DFT results

| crystal | symmetry | system | theory | remark | result | experimental value |
|---|---|---|---|---|---|---|
| ScGe2NbO6 | Amm2 | - | r²SCAN | - | polycrystalline transverse sound velocity 2.745 km s⁻¹; Debye temperature Θ_D from the average sound velocity 384.0 K | - |
| NiRu | P4/mmm | - | TPSS | - | N(E) within ~0.2 eV of E_F 1.293 states/eV per atom; ⟨v_F⟩ 3.903 10⁵ m/s | - |
| tetragonal MgBaAsBr | #129 | - | HSE | - | electron effective mass m* 0.31 m_0 | - |
| rhombohedral Be3MgS2Te2 | #160 | - | GGA-PBEsol | without LO-TO splitting | ω_max(Γ) 615 1/cm | - |
| rhombohedral La2PSe | #166 | - | GGA-PBEsol | - | directionally averaged resistivity–mean free path product 19.91 10⁻¹⁶ Ω m²; ρλ perpendicular to the c-axis 19.25 10⁻¹⁶ Ω m²; c-axis resistivity–mean free path product 21.35 10⁻¹⁶ Ω m²; Poisson's ratio ν_H in the Hill approximation 0.269; speed of sound (longitudinal, polycrystalline) 4.749 km s⁻¹; polycrystalline transverse sound velocity 2.670 km s⁻¹ | - |
| SrAuZn3 | Fmm2 | - | optPBE-vdW | - | computed band gap E_g 0.00 eV | - |
| tetragonal TlLi2PO4 | #121 | - | GGA-PBEsol | - | E_f -2.05 eV atom⁻¹ | - |
| tetragonal silver oxide (Ag2O) | #136 | - | r2SCAN+D3(BJ)-ATM | - | average volume per atom 15.6 Å^3/atom | Ag2O (Pn-3m): volume = 17.50 Å³/atom (diffraction) |
| NaRhS2 | R-3m | - | PET-OMat-S (machine-learned potential) | without LO-TO splitting | ω_max(Γ) 343 1/cm | - |
| TiTe3 | P21/m | - | optPBE-vdW | - | E_f -0.50 eV atom⁻¹ | - |
| tetragonal SnZn4SiO8 | #82 | - | r²SCAN | - | lattice parameter a 7.147 Å; lattice parameter c 6.761 Å; ρ 5.157 g/cm3; mean nearest-neighbour distance 1.833 Å | - |
| In2Ga5N4As3 | Cm | - | OFR2 | - | E_f -0.23 eV atom⁻¹ | - |
| orthorhombic intermetallic Zr3Ru | #71 | - | optB88-vdW | - | E_f -0.33 eV atom⁻¹ | - |
| trigonal In4NP2Bi | #156 | - | GGA-PBEsol | - | elastic constant C44 11.76 GPa; Poisson's ratio ν_H in the Hill approximation 0.370; speed of sound (longitudinal, polycrystalline) 3.664 km s⁻¹; polycrystalline transverse sound velocity 1.662 km s⁻¹; Debye temperature Θ_D from the average sound velocity 190.2 K | - |
| KZn2AlO4 | I-42m | - | MACE-MPA-0 (machine-learned potential) | - | elastic constant C44 53.55 GPa; Poisson's ratio ν_H in the Hill approximation 0.313; speed of sound (longitudinal, polycrystalline) 5.928 km s⁻¹; polycrystalline transverse sound velocity 3.095 km s⁻¹; Debye temperature Θ_D from the average sound velocity 437.7 K | - |
| rhombohedral intermetallic BaCa3Pb8 | #155 | - | LDA | - | N(E) within ~0.4 eV of E_F 0.443 states/eV per atom | - |
| Sn6SiO8 | F-43m | +3.38% shear strain between [110] and [001] | GGA-PBEsol | - | lowest Γ-point phonon frequency excluding acoustic modes (imaginary reported as negative) -64.28 1/cm; average high-frequency dielectric constant 5.724 | - |
| orthorhombic PbSiGe2 | #25 | - | HSE | - | computed band gap E_g 0.00 eV | - |
| tetragonal scandium gallium aluminum nitride (Sc2GaAlN4) | #82 | - | GGA-PBEsol | - | ε(0) 11.7 | - |
| monoclinic InAlGa2As3Sb | #8 | - | GGA-PBEsol | - | Hill-averaged shear modulus G_H 34.09 GPa; Hill-averaged Young's modulus 86.25 GPa; largest normal-mode wavenumber at the simulation cell's Brillouin-zone center 351.6 1/cm; excess enthalpy over a mechanical mixture of Fmm2 Ga2Al2As3Sb and Fmm2 Ga2In2As3Sb -0.808 meV per atom; Poisson's ratio ν_H in the Hill approximation 0.265; estimated Vickers hardness (empirical correlation) 5.147 GPa | - |
| monoclinic barium tantalum oxide (Ba2Ta2O7) | #12 | - | GGA-PBEsol | without LO-TO splitting | ω_max(Γ) 860 1/cm | - |
| tetragonal Mg2GeSiP4 | #82 | - | r²SCAN | - | ε(0) 10.4 | - |
| monoclinic Au2CaGeS2Se2 | #5 | - | MACE-MPA-0 (machine-learned potential) | - | lowest Γ-point phonon frequency excluding acoustic modes (imaginary reported as negative) 30.75 1/cm | - |
| rhombohedral Al4As3Sb | #160 | - | GGA-PBEsol | - | computed smallest direct gap 0.701 eV | - |